[r2SCAN] tetragonal NaPb (No. 123): DOS within ~0.2 eV of E_F = 0.429 states/eV per atom, average Fermi velocity = 11.16 10⁵ m/s
[r2SCAN] Cu (Fm-3m), +3% uniaxial strain along [111]: DOS within ~0.2 eV of E_F = 0.286 states/eV per atom, average Fermi velocity = 11.38 10⁵ m/s, direction-averaged Drude plasma frequency = 9.188 eV, Drude plasma frequency for light polarized in the basal plane = 9.207 eV, intraband plasma energy for polarisation parallel to the c axis = 9.150 eV, product of resistivity and electron mean free path, averaged over directions = 6.665 10⁻¹⁶ Ω m² [experiment: unstrained Cu (Fm-3m): plasma energy = 9.3 eV (bulk, Drude parameter), plasma energy = 8.8 eV (by fitting optical data), plasma energy = 8.8 eV (Drude fit to optical data)]
[r2SCAN] tetragonal CuGa2Ir (No. 123): DOS within ~0.2 eV of E_F = 0.352 states/eV per atom, average Fermi velocity = 4.863 10⁵ m/s, direction-averaged Drude plasma frequency = 4.806 eV, Drude plasma frequency for light polarized in the basal plane = 4.373 eV, intraband plasma energy for polarisation parallel to the c axis = 5.571 eV, product of resistivity and electron mean free path, averaged over directions = 14.53 10⁻¹⁶ Ω m²
[PBE] trigonal CMo2N2Nb (No. 156): DOS within ~0.2 eV of E_F = 0.323 states/eV per atom
[PBEsol] trigonal AlCuNi (No. 156): DOS within ~0.2 eV of E_F = 0.536 states/eV per atom, average Fermi velocity = 4.858 10⁵ m/s, G_Hill = 59.08 GPa, VRH Young's modulus = 156.9 GPa, c11 = 232.6 GPa, c12 = 109.0 GPa
[PBE] orthorhombic Mo3Ta (No. 65): DOS within ~0.2 eV of E_F = 0.468 states/eV per atom, average Fermi velocity = 6.788 10⁵ m/s
[WC] cubic ordered Sn0.5Ge0.5 (No. 216): DOS within ~0.2 eV of E_F = 0.048 states/eV per atom
[r2SCAN] orthorhombic TaTiW2 (No. 35): DOS within ~0.2 eV of E_F = 1.098 states/eV per atom, average Fermi velocity = 3.612 10⁵ m/s, G_Hill = 63.30 GPa, VRH Young's modulus = 173.2 GPa, direction-averaged Drude plasma frequency = 5.788 eV, product of resistivity and electron mean free path, averaged over directions = 6.762 10⁻¹⁶ Ω m²
[LDA] Li2PdAl (F-43m): DOS within ~0.2 eV of E_F = 0.358 states/eV per atom, average Fermi velocity = 8.599 10⁵ m/s, G_Hill = 35.62 GPa, VRH Young's modulus = 93.21 GPa, c11 = 104.2 GPa, c12 = 69.64 GPa
[PBEsol] Pd3Ti (Pm-3m), on the lattice of Pd3Sn (remark: doubtful): DOS within ~0.2 eV of E_F = 0.385 states/eV per atom
[PBEsol] Li3Ga2 (R-3m), +5.4% shear strain between [0001] and [11-20]: DOS within ~0.2 eV of E_F = 0.183 states/eV per atom, direction-averaged Drude plasma frequency = 5.654 eV, product of resistivity and electron mean free path, averaged over directions = 15.18 10⁻¹⁶ Ω m², strain energy per atom = 3.775 meV/atom, tangential stress = 1.608 GPa
[PBEsol] tetragonal ordered Hf0.5Zr0.5C (No. 141): DOS within ~0.2 eV of E_F = 0.140 states/eV per atom
[SCAN] TaRuRhAl (P4mm): DOS within ~0.2 eV of E_F = 0.538 states/eV per atom, average Fermi velocity = 4.642 10⁵ m/s
[r2SCAN+SOC] tetragonal CN2NbTi2 (No. 107), lattice fixed to that of Ti2VCN2: DOS within ~0.2 eV of E_F = 0.283 states/eV per atom
[PBE] C15 HfZn2 (No. 227), under biaxial strain of +1.6% in the (001) plane: DOS within ~0.2 eV of E_F = 1.123 states/eV per atom
[r2SCAN] gamma-CuTi, under biaxial strain of -3.6% in the (110) plane: DOS within ~0.2 eV of E_F = 0.537 states/eV per atom, average Fermi velocity = 4.183 10⁵ m/s, strain energy per atom = 36.68 meV/atom, average of the two in-plane principal stresses (tension taken as positive) = -12.63 GPa